formula, space group, case, lab value, method, result
Ir1 O9 P3, "Cc, monoclinic", -, -, DFT-HSE06, magnetization M 0.00 Bohr magnetons per atom
Cu1 O2 Pt1, "Pmna, orthorhombic", "temperature: 300, grain: 50", -, "Boltzmann equation in PET-OMat, on a structure that the potential relaxed and DFT didn't", "average κ_L at 300 K (MLIP, BTE) 26.67 W m⁻¹ K⁻¹; phonon thermal conductivity in the direction of highest conductivity at 300 K from Boltzmann transport calculations with an ML potential 33.83 W m⁻¹ K⁻¹; lowest directional lattice thermal conductivity at 300 K from the Boltzmann transport equation with a machine-learning interatomic potential 18.17 W m⁻¹ K⁻¹; κ_L,max/κ_L,min at 300 K (MLIP, BTE) 1.86; mean phonon thermal conductivity κ_ph at 300 K for isotopically pure material (Boltzmann transport, machine-learned force field) 27.07 W m⁻¹ K⁻¹; average phonon linewidth as a percentage of frequency at 300 K from a BTE calculation with a machine learning potential (MLP) 1.21 %"
B6 Re2 Ru1, "Cmcm, orthorhombic", -, -, "r2SCAN, with independent particles", "extinction coefficient κ of the film at a wavelength of 248 nm 2.34; n (film, λ = 248 nm) 3.18"
C2 Hf1 Ta1, "R-3m, rhombohedral", -, "Ta0.5Hf0.5C (alloy, rock salt, Fm-3m): density 13.6 g/cm³ (X-ray diffraction)", DFT-r2SCAN, volumetric mass density 13.58 g cm⁻³; formation energy ΔE_cp relative to the most competing phases -15 meV atom⁻¹; cohesive energy 8.32 eV per atom; DOS at the Fermi level 0.27 per eV per atom
2H-tungsten telluride, "P6_3/mmc, hexagonal", temperature: 300, -, Boltzmann equation in r2SCAN+D4, "Tr(κ_L)/3 at 300 K from DFT (r2SCAN) and the Boltzmann transport equation 16.44 W m⁻¹ K⁻¹; smallest eigenvalue of the κ_L tensor at 300 K (r2SCAN-BTE) 1.50 W m⁻¹ K⁻¹; κ_L,max/κ_L,min at 300 K (r2SCAN, BTE) 15.96; average phonon broadening relative to mode frequency at 300 K from the BTE with the r2SCAN functional 0.36 %; proportion of κ_L due to wave-like phonon tunnelling at 300 K (Boltzmann equation, r2SCAN) 0.14 %"
C1 P3 V4, "P6_3/mmc, hexagonal", spin-orbit: if heavy, -, anisotropic Eliashberg theory in r2SCAN, "T_c (anisotropic Eliashberg, r2SCAN, any SOC correction included) 0.0 K"
Cs3PO4 (tricesium phosphate), "Pnma, orthorhombic", -, -, DFT-r2SCAN, r2SCAN electronic dielectric constant 2.74
N1 V3, "C222_1, orthorhombic", -, -, DFT-r2SCAN, bulk modulus B_0 242 GPa
Be4 Hg1 Te5, "I-4m2, tetragonal", temperature: 300, -, DFT-r2SCAN, "lattice thermal conductivity along the most conductive direction at 300 K (BTE, r2SCAN) 5.57 W m⁻¹ K⁻¹; r2SCAN-BTE orientationally averaged lattice thermal conductivity at 300 K in the isotopically pure limit 4.39 W m⁻¹ K⁻¹; relative weight of four-phonon processes in the scattering of heat-conducting phonons at 300 K (r2SCAN Boltzmann transport) 13.7 %; phonon MFP at 50% of cumulative κ_L at 300 K from the Boltzmann transport equation with r2SCAN 22.5 nm; a-axis lattice thermal conductivity at 300 K (r2SCAN, phonon BTE) 5.57 W m⁻¹ K⁻¹; r2SCAN lattice thermal conductivity κ_L in the b direction at 300 K from the phonon Boltzmann equation 5.57 W m⁻¹ K⁻¹"
La2 O5 Ti1, "Pnma, orthorhombic", -, -, DFT-HSE06, magnetization M 0.00 Bohr magnetons per atom
Hf3 O8 Pb1, "P2, monoclinic", -, -, DFT-HSE06, calculated E_g 4.10 eV
NaSnN, R3m, -, -, HSE06+D3, calculated E_g 2.06 eV
Nb4 O8 Sr3 Te1, "P2_1/m, monoclinic", -, -, DFT-HSE06, calculated minimum direct energy gap 1.86 eV
Ir1 Sb2 Ta9, "P-3c1, trigonal", -, -, r2SCAN+rVV10, V/N 17.8 Å3/atom
Cu2 Ga1 P3 S3 Si2 Zn1, "P3_1, trigonal", -, -, TASK, calculated E_g^dir − E_g (TASK) 0.34 eV
Al4 Ca1 Ge2 Ni1, "R-3m, rhombohedral", "(10-17) slab, spin polarization neglected", -, DFT-r2SCAN, surface energy σ 1.16 J m⁻²
Al1 In3 Mg2 O8, "C2/m, monoclinic", -, -, DFT-r2SCAN, shear modulus of elasticity 66 GPa; Young's modulus 174 GPa
Ba7 Fe2 Na1 Nb3 O24 Ti3, "R3m, rhombohedral", -, -, r2SCAN+U, V/N 13.1 Å3/atom
B2 F2 O7 P2, "P1, triclinic", -, -, DFT-r2SCAN, high-frequency dielectric constant 2.32; lowest zone-centre optical mode frequency 83 cm-1; highest zone-centre phonon wavenumber with the longitudinal-optical (LO) correction 1288 cm-1
Li2 Mn1 O6 Si2, "Fdd2, orthorhombic", -, -, r2SCAN+U, magnetization M 0.00 Bohr magnetons per atom
Ba1 Cd1 P2 Pb1, "R-3m, rhombohedral", -, -, DFT-r2SCAN, volumetric mass density 6.10 g cm⁻³; cohesive energy 3.23 eV per atom
Cu1 O5 Sc3, "C2/c, monoclinic", -, -, r2SCAN+U, bulk modulus B_0 166 GPa
As5 Hg1 In4, "I-4, tetragonal", gap: HSE06, -, "r2SCAN, with independent particles", "absorber thickness for OD = 3 at λ = 193 nm 48 nm; n (film, λ = 193 nm) 1.33; extinction coefficient κ of the film at a wavelength of 193 nm 2.28"
As1 K2 Li1 O4, "Pbca, orthorhombic", -, -, DFT-r2SCAN, bulk modulus B_0 36 GPa
C3 Re1 W2, "P-62c, hexagonal", (21-30) slab, -, DFT-PBEsol, surface energy σ 3.92 J m⁻²
Be3 Ge1 Mg1 N4, "P3m1, trigonal", -, -, DFT-r2SCAN, V/N 8.4 Å3/atom
NaTaO3 (sodium tantalum oxide), "R3c, rhombohedral", -, "NaTaO3 (orthorhombic perovskite, Pnma): formation enthalpy -1378 kJ/mol (powder, 298 K, oxide melt solution calorimetry with thermochemical cycle)", r2SCAN+rVV10, heat of formation -2.93 eV per atom
Au1 In1 Ti1, "F-43m, cubic", -, -, DFT-r2SCAN, magnetization M 0.00 Bohr magnetons per atom
ZnSnF4, Pnna, -, -, "HSE06, on the structure from r2SCAN, of the electrons alone, at long wavelengths", Δn (HSE06) 0.143; refractive index n (HSE06) 1.749
orthorhombic yttrium orthoferrite, -, -, -, r2SCAN+U, heat of formation -2.87 eV per atom
La2 O11 Ti4, "P6_3, hexagonal", -, -, DFT-HSE06, calculated minimum direct energy gap 4.37 eV; bandgap calculated with spin–orbit coupling (SOC) 4.37 eV
Li1 O1 Sr1, "P4/nmm, tetragonal", "wavelength: 633, thickness: 10", -, "PBEsol, from the optical spectrum", Drude plasma frequency 2.75 eV